Computed values

compound & space group & case & experiment & theory & average volume per atom [Å^3/atom] \\
\hline
Gd₂Fe₁₅Ga₂C₃ & R3̄m & - & - & PBE+U & 12.5 \\
Sn₂GeTe₃ & P3̄m1 & - & - & DFT-LDA & 28.3 \\
InGaO₃ & Cm & [010] axis strained uniaxially by -1% & unstrained InGaO3 (P63/mmc): volume 11.42 Å³/atom (diffraction) & GGA-PBE & 12.7 \\
LiNbF6 & R-3 & - & - & GGA-PBE & 15.4 \\